First-principles data

GeSi2 (P-3m1), under biaxial strain of +3% in the (0001) plane by GFN1-xTB (tight binding) → volume 24 Å³/atom
MnCoPtAl (F-43m) by HSE06 hybrid DFT → volume 14 Å³/atom
ordered ZnS0.6Te0.4 (C2), uniaxial strain ∥ [010]: +1.5% by DFT (PBEsol) → volume 22 Å³/atom
CHgN2 (I-42d) by DFT (PBEsol) → volume 16 Å³/atom [observed: CHgN2 (P21/c): volume = 15.25 Å³/atom (diffraction)]